Computed values

InNb₃O₆ (P4̄2₁m); r²SCAN; energy of formation -2.4 eV/atom
SrScCoRuAg (P1); r²SCAN; volume 22 Å³/atom
B₅C₃₈N₅ (Cm); r²SCAN; bulk modulus 142 GPa
BaPdO₂ (Pnma); r²SCAN; volume 19 Å³/atom
SrCaMoTe₄ (Cmme); r²SCAN; energy of formation -1.1 eV/atom
SrCu₂PdO₄ (Ama2); r2SCAN+U; bulk modulus 159 GPa
NbRuS₄ (Pm); r2SCAN+rVV10; energy of formation -0.9 eV/atom
Co₃Ga₂Ge (Cmmm), (100) surface plane; r²SCAN; work function 4.7 eV
Li₃O (Pmmn), spin-unpolarized; r²SCAN; energy of formation -1.5 eV/atom
ErMnSi (Pnma); r²SCAN; bulk modulus 89 GPa
Li₄Ba₄BeB₂₉ (P4mm); r²SCAN; volume 10 Å³/atom
IrAg (P4/nmm); r²SCAN; energy of formation 0.2 eV/atom
HfNbMn₄ (P6₃mc), (112̄3) surface plane; GGA-PBEsol; surface energy 3.2 J/m2
MgGa₂GeO₆ (P2/c); PET-MAD, harmonic, on a structure that the potential relaxed and DFT didn't; lowest optical phonon at Γ (negative if imaginary) by a learned potential 96 cm⁻¹; highest phonon at Γ without the LO shift by a learned potential 856 cm⁻¹; lowest phonon among the waves that double the cell (negative if imaginary) by a learned potential 59 cm⁻¹; most imaginary phonon (negative, or 0 if there is none) by a learned potential 0 cm⁻¹; top of the phonon spectrum by a learned potential 881 cm⁻¹; mean phonon frequency by a learned potential 403 cm⁻¹
Ba₂ZnMoO₆ (Pmc2₁); r²SCAN; volume 16 Å³/atom
LiCrBO₃(OH) (Cc); the RPA on the volume (on r2SCAN's orbitals); volume by the RPA 7.56 Å³ per atom
trivanadium tetrasulfide (Pnnm); r²SCAN; volume 16 Å³/atom; vs measured: V3S4 (P63/m): volume = 16.91 Å³/atom (170 K, diffraction)
Na3Cu3O4 (C2/m); r2SCAN+U; largest atomic moment 0.63 μB; lead of parallel spins over the best other order -3 meV per magnetic atom
Li₂MgAs₂ (C2/m); r2SCAN+rVV10 (remark: the crystal is unstable); energy given off on taking up O2 10.07 eV per molecule
Hg₃BeS₄ (R3̄); r2SCAN+rVV10; density 7.57 g/cm³; energy above competing phases 124 meV/atom; cohesive energy 2.67 eV/atom; states at Fermi level 0.00 per eV per atom
CuAl₂PN₄ (Pnma); r²SCAN; energy of formation -1.0 eV/atom
Lu2Fe4SnGeSi2 (Amm2); r²SCAN; energy of formation -0.4 eV/atom
NiFe₂SiO₆ (P1̄); r2SCAN+U; energy of formation -2.0 eV/atom
CuGe2O5 (Pmma); r²SCAN; largest atomic moment 0.70 μB; magnetisation 0.00 T; lead of parallel spins over the best other order -31 meV per magnetic atom